[DFT (LDA)] Mg2Cd2CaZnSe6 [Cm]: directionally averaged hole effective mass (harmonic mean) = 0.425 m_0
[MACE-MPA-0 (machine-learned potential)] Pb2SnTiO6 [P4mm]: softest optical mode frequency at q = 0 (negative if unstable) = 26.06 cm-1
[PET-MAD-S 1.6 (machine-learned potential)] GeSi4C [Cm]: formation enthalpy = 0.19 eV/atom
[GFN1-xTB (tight binding)] In3P2As [Imm2]: Hill-averaged shear modulus G_H = 20.51 GPa, VRH Young's modulus = 55.44 GPa, Poisson's ratio (Voigt–Reuss–Hill average) = 0.352, empirically predicted hardness H_V = 3.096 GPa, polycrystalline longitudinal elastic wave velocity v_l = 4.264 km s⁻¹, transverse elastic wave velocity in the polycrystal = 2.039 km s⁻¹
[DFT-PBE] BaZn2Si2 [Imm2]: volume per atom = 21.1 Å³/atom
[GFN1-xTB (tight binding)] ordered Si0.5Ge0.125Sn0.375 [R3m], biaxially strained by +1.6% in the (0001) plane, cell otherwise fixed: strain energy E_s = 4.689 meV atom⁻¹, mean in-plane normal stress in the tension-positive convention = 1.658 GPa
[PET-OMat-S (machine-learned potential)] ZnMnTe2 [P-3m1] (remark: not the ground state): volume per atom = 24.4 Å³/atom
[PBE+U] Rb3MnNiO4 [Cmcm]: formation enthalpy = -1.54 eV/atom
[MACE-MPA-0 (machine-learned potential)] SrCuSnO4 [I4mm]: formation enthalpy = -1.64 eV/atom
[DFT (LDA)] low cristobalite (silica): formation enthalpy = -3.02 eV/atom; vs measured: formation enthalpy -907.6 kJ/mol (α-cristobalite, 298.15 K)
[HSE06@PBE] MgZnPI, sheet (remark: doubtful): ionization potential = 3.72 eV
[HSE06@PBE] NaZnCO3F [P-6m2], at 6 GPa: calculated band gap E_g = 4.24 eV
[DFT-r2SCAN] NbZr3O8 [I4/mmm]: theoretical density = 6.331 g/cm^3, average nearest-neighbor distance = 2.179 Å, a-axis length = 5.063 Å, lattice parameter c = 10.12 Å, average of the 8 shortest interatomic distances from the Nb site = 2.173 Å
[MACE-MPA-0 (machine-learned potential)] CoMg3O4 [Pm]: incompressibility = 126 GPa
[DFT-r2SCAN] CsSbP2O8 [P-3], +1.6% [0001] uniaxial strain, lateral dimensions fixed: electron band mass = 1.06 m_0
[MACE-MPA-0 (machine-learned potential)] TaIrCo2 [P4/mmm]: incompressibility = 292 GPa
[r2SCAN+rVV10] zircon-type lutetium orthovanadate [I41/amd]: directionally averaged hole effective mass (harmonic mean) = 4.211 m_0
[DFT-PBEsol] TiSnS2Se2, sheet: electronic density of states near the Fermi level (within about 0.2 eV) = 0.203 states/eV per atom
[DFT-PBEsol] indium(I) chloride [Cmcm], +1.2% [010] uniaxial strain: strain energy E_s = 0.222 meV atom⁻¹, uniaxial stress (tension positive) = 0.252 GPa
[DFT-PBEsol] Zr2Nb4C3N3 [P3m1], (10-10)-plane biaxial strain: +1.2%: electronic density of states near the Fermi level (within about 0.4 eV) = 0.311 states/eV per atom
[DFT-r2SCAN] ordered Mg0.25Zn0.75O [P3m1], (0001)-plane biaxial strain: +0.8%: calculated E_g^dir = 1.671 eV; vs measured: Mg0.25Zn0.75O (alloy, P63mc): band gap 3.83 eV (film, optical absorption)
[DFT-PBE] zinc blende cadmium telluride, -0.8% [001] uniaxial strain: strain energy E_s = 0.180 meV atom⁻¹, uniaxial stress (tension positive) = -0.185 GPa
[DFT-PBEsol] Ba2ScTaO6 [Pmm2] (remark: doubtful): mean high-frequency relative permittivity = 5.138, static refractive index n(0) averaged over directions = 2.267
[PET-OMat-S (machine-learned potential)] ordered Mg0.8Zn0.2S0.4Te0.6 [R3m]: formation enthalpy = -0.96 eV/atom
[DFT-PBEsol] CdSnO3 [C2/m], -3% biaxial strain in the (001) plane: electron band mass = 0.17 m_0
[PET-OMAD-S (machine-learned potential)] InBP2 [R3m], -3.6% biaxial strain in the (0001) plane, other dimensions held: strain energy E_s = 26.46 meV atom⁻¹, mean in-plane normal stress in the tension-positive convention = -6.985 GPa
[DFT-PBE] rock-salt CrN [Fm-3m] (remark: not the ground state): net spin moment = 1.23 μ_B/atom
[DFT-PBEsol] Zr6AlSb [C2/m], biaxially strained by +2% in the (001) plane, cell otherwise fixed: average nearest-neighbor distance = 3.035 Å, shortest Sb–neighbor distance in the first coordination shell = 3.128 Å, largest Sb–ligand distance in the first coordination shell = 3.207 Å
[DFT (LDA)] YGa3N4 [P-6m2] (remark: doubtful): electronic density of states near the Fermi level (within about 0.2 eV) = 0.018 states/eV per atom
[DFT-PBE] GaBSb2 [Cm]: theoretical density = 6.575 g/cm^3, average nearest-neighbor distance = 2.317 Å, a-axis length = 6.176 Å, length of lattice vector b = 5.006 Å, lattice parameter c = 5.675 Å, lattice angle β of the conventional cell = 111.1 °
[DFT-PBE] CuGaAl [Fmmm], (001)-plane biaxial strain: -1.5%: electronic density of states near the Fermi level (within about 0.2 eV) = 0.307 states/eV per atom
[rVV10] platinum dioxide, 2D slab: electron affinity (EA) = 5.25 eV